Calculated properties

rhombohedral Ag₂As₃CuSr₃ in R32, -3% equibiaxial strain in (10-10); HSE12s; volume: 23.5 Å³/atom
WZ AsGa; GFN1-xTB (tight binding); volume: 24.1 Å³/atom [measured: AsGa (F-43m): volume 22.59 Å³/atom (diffraction)]
cubic SbTi₃; DFT (r2SCAN); volume: 17.6 Å³/atom [measured: volume 17.76 Å³/atom (diffraction)]
orthorhombic ordered SrAuAs₀.₇₅P₀.₂₅ in Imm2, -1% equibiaxial strain in (001); hybrid DFT (HSE06); volume: 25.8 Å³/atom